Simulation summary

| formula | symmetry | theory | remark | formation energy [eV/atom] | measured |
|---|---|---|---|---|---|
| VO₂ | No. 14 | DFT (PBEsol) | - | -2.39 | formation enthalpy -2.49 eV/atom (298 K) |
| SrZrSb₂ | No. 166 | r2SCAN meta-GGA | - | -1.01 | - |
| ReB3 | R-3m | SCAN+rVV10 | - | -0.05 | - |
| Hf₆MnAs₂ | No. 189 | PET-OMat-S (machine-learned potential) | - | -0.58 | - |
| BaRh₂Sn | No. 59 | MACE-MPA-0 (machine-learned potential) | - | -0.46 | - |
| LuNb2Al4 | I4/mmm | MACE-MPA-0 (machine-learned potential) | - | -0.41 | - |
| C₁₂H₈N₂Te₄ | No. 2 | rVV10 | - | 0.19 | - |
| rhombohedral perovskite LaCrO₃ | - | DFT-LDA | doubtful: it includes the strain energy of another functional's geometry | -3.09 | LaCrO3 (Pnma): formation enthalpy -1536 kJ/mol (298.15 K, from solid-state cell emf measured at 875-1175 K) |
| Ta₄IrCu₃ | No. 47 | SevenNet-0 (machine-learned potential) | - | -0.02 | - |
| α-Bi₂SeO₅ | - | MACE-MPA-0+D3(BJ) (machine-learned potential) | - | -1.39 | formation enthalpy -902.5 kJ/mol (298.15 K, determinations scatter widely, none recommended, solution calorimetry) |
| W₃Zn₃O₈ | No. 166 | TM | doubtful: it includes the strain energy of another functional's geometry | -1.47 | - |
| Ba2NiAg3Si2 | P3m1 | HSE06 hybrid DFT | - | -0.18 | - |
| Ca₃FeNb₂O₉ | No. 164 | DFT (PBEsol) | - | -2.65 | - |
| SrCo3 | R-3m | HSE06 hybrid DFT | - | 0.01 | - |
| FeRuPd₂ | No. 156 | SevenNet-l3i5 (machine-learned potential) | - | 0.16 | - |
| ScMnGa | No. 129 | SevenNet-l3i5 (machine-learned potential) | - | -0.35 | - |
| Hg2Zn2Se3Te | C2 | HSE06 hybrid DFT | doubtful: it includes the strain energy of another functional's geometry | -0.54 | - |
| Mg₂AlSi₂ | No. 71 | r2SCAN meta-GGA | - | 0.03 | - |
| ZrCrGe | No. 139 | BEEF-vdW | not the ground state; doubtful: it includes the strain energy of another functional's geometry | -0.44 | - |
| Hf₂SeS | No. 164 | DFT (PBEsol) | - | -1.37 | - |
| Sr₃PbSn₂O₉ | No. 164 | HSE06 hybrid DFT | - | -2.06 | - |
| LiLa₂NbO₆ | No. 14 | HSE06 hybrid DFT | - | -3.17 | - |
| Ga₆TeSe₂S₃ | No. 156 | r²SCAN+D4 | - | -0.66 | - |
| LiMgSeH | R-3m | r2SCAN meta-GGA | - | -0.88 | - |